DFT results

crystal, space group, system, experiment, method, remark, result
wurtzite BP, -, uniaxial strain ε = -1.6% along [11-20], -, DFT (PBEsol), -, lowest optical phonon at the zone centre (negative if imaginary) 209.5 cm⁻¹
barium strontium gold antimonide BaSr3Au4Sb4, "C2/m, #12", -, -, DFT (PBEsol), -, lowest optical phonon at the zone centre (negative if imaginary) 30.05 cm⁻¹
B4N2PAs, "P3m1, #156", -, -, hybrid DFT (HSE06), -, lowest optical phonon at the zone centre (negative if imaginary) 136.2 cm⁻¹
calcium rhodium tin germanide CaRh3SnGe, "P-6m2, #187", -, -, rev-vdW-DF2, -, lowest optical phonon at the zone centre (negative if imaginary) -42.84 cm⁻¹
Ta-W-Cu compound Ta3W2Cu, "P4/mmm, #123", -, -, DFT (PBEsol), -, lowest optical phonon at the zone centre (negative if imaginary) 76.18 cm⁻¹
Nb-Pd compound Nb3Pd2, "I4/mmm, #139", under biaxial strain of -3% in the (001) plane, -, DFT (PBEsol), -, lowest optical phonon at the zone centre (negative if imaginary) 87.04 cm⁻¹
ScInS2, R-3m, -, -, DFT (PBEsol), -, lowest optical phonon at the zone centre (negative if imaginary) 51.73 cm⁻¹
GeSbTe3, "R3m, #160", uniaxial strain ε = -0.8% along [1-100], -, DFT (LDA), -, lowest optical phonon at the zone centre (negative if imaginary) 49.02 cm⁻¹
ordered Ge0.7Si0.3, "R3m, #160", "under biaxial strain of +2.4% in the (11-20) plane, other dimensions fixed", -, MACE-MPA-0 (machine-learned potential), -, lowest optical phonon at the zone centre (negative if imaginary) 50.77 cm⁻¹
Ga2TeS, P63mc, at 2 GPa, -, DFT (LDA), -, lowest optical phonon at the zone centre (negative if imaginary) 25.53 cm⁻¹
scandium zirconium nitride Sc2ZrN3, "Immm, #71", -, -, DFT (r2SCAN), -, lowest optical phonon at the zone centre (negative if imaginary) 211.0 cm⁻¹
ordered Cd0.5Hg0.5S, "I-42d, #122", -, -, DFT (r2SCAN), -, lowest optical phonon at the zone centre (negative if imaginary) 28.49 cm⁻¹; lattice thermal conductivity along the c axis at 300 K 1.179 W/(m K)
magnesium telluride MgTe, "R-3m, #166", uniaxial strain ε = -2% along [11-20], -, vdW-DF, -, lowest optical phonon at the zone centre (negative if imaginary) 60.80 cm⁻¹
SrBeSbH, P3m1, "+3% uniaxial strain along [0001], other dimensions held", -, SOGGA11, -, lowest optical phonon at the zone centre (negative if imaginary) 104.7 cm⁻¹
chromium germanide Cr3Ge, "Pm-3n, #223", -, -, DFT (r2SCAN), -, lowest optical phonon at the zone centre (negative if imaginary) 159.6 cm⁻¹
BaSnO3, R-3, -, "BaSnO3 (Pm-3m): refractive index 2.07 (single crystal, at 800 nm, melt-grown, ellipsometry); BaSnO3 (cubic perovskite, Pm-3m): electronic permittivity 4.3 (single crystal, 300 K, spectroscopic ellipsometry)", DFT (r2SCAN), -, lowest optical phonon at the zone centre (negative if imaginary) 102.3 cm⁻¹; mean electronic relative permittivity 3.752; long-wavelength refractive index (mean over directions) 1.937; birefringence (extraordinary less ordinary index) -0.065
strontium nickel fluoride SrNiF6, "R-3m, #166", -, -, DFT (r2SCAN), -, lowest optical phonon at the zone centre (negative if imaginary) -47.85 cm⁻¹; mean electronic relative permittivity 2.994; long-wavelength refractive index (mean over directions) 1.730; birefringence (extraordinary less ordinary index) 0.102
2H-WS2, P63/mmc, -, -, HSE06+D3, -, lowest optical phonon at the zone centre (negative if imaginary) 21.83 cm⁻¹
ordered SrMg0.5Zn0.5, "P4mm, #99", -, -, PET-OMAD-S (machine-learned potential), -, lowest optical phonon at the zone centre (negative if imaginary) 56.73 cm⁻¹
W3TaSi2C6, "P3m1, #156", -, -, MACE-MPA-0 (machine-learned potential), -, lowest optical phonon at the zone centre (negative if imaginary) -43.48 cm⁻¹
CdMnTe2, Pmm2, -, -, hybrid DFT (HSE06), not the ground state, lowest optical phonon at the zone centre (negative if imaginary) 27.11 cm⁻¹
L21 GdPd2In, -, -, -, DFT (r2SCAN), -, lowest optical phonon at the zone centre (negative if imaginary) 68.66 cm⁻¹
AuCu2SbS4, "I-42m, #121", -, -, DFT (PBEsol), -, lowest optical phonon at the zone centre (negative if imaginary) 10.46 cm⁻¹
Fe-Co compound Fe4Co5, "I4/mmm, #139", same cell size and shape as Fe4Pd5, -, DFT (PBEsol), -, lowest optical phonon at the zone centre (negative if imaginary) 92.90 cm⁻¹